Simulation summary

hafnium titanium tantalum silicide (Hf$_4$TiTa$_5$Si$_6$) (P3, No. 143); PBEsol; E$_{form}$: -0.7 eV/atom
Lu$_3$GeN$_3$O$_2$ (Fmm2, No. 42); MACE-MPA-0 (machine-learned potential); volume per atom: 12 Å3/atom
Ta$_3$AlC$_2$ MAX phase, +2% (0001) biaxial strain; PET-OMAD-S (machine-learned potential); volume per atom: 13 Å3/atom; vs experimental value: unstrained Ta3AlC2 (P63/mmc): volume = 13.18 Å³/atom (293 K, diffraction)
Ba2YNbO6 (Fm-3m); GW (G0W0@PBE); calculated lowest direct band-gap energy E$_{dir}$: 4.386 eV; vs experimental value: band gap = 3.8 eV (powder, diffuse reflectance)
ordered InGa$_{0.5}$Al$_{0.5}$S$_3$ (R3, No. 146); PBE0@PBE; calculated VBM–CBM gap: 2.2 eV
titanium tin sulfide (TiSnS$_4$), 2D form, under an in-plane biaxial strain of -1.5%; PBE; DOS near E$_F$ (about ±0.2 eV): 0.130 states/eV per atom; E$_{strained}$ − E$_{unstrained}$: 4.484 meV per atom; average in-plane stress σ$_{2D}$ (+ tensile, − compressive): -1.304 N/m
sodium silver aluminum oxide (Na$_2$AgAl$_3$O$_6$) (C2/c, No. 15); PBE (remark: doubtful: it includes the strain energy of another functional's geometry); E$_{form}$: -2.3 eV/atom
Mo2S3Se, sheet; PBEsol (remark: doubtful); E$_{vac}$ − E$_{CBM}$: 4.3 eV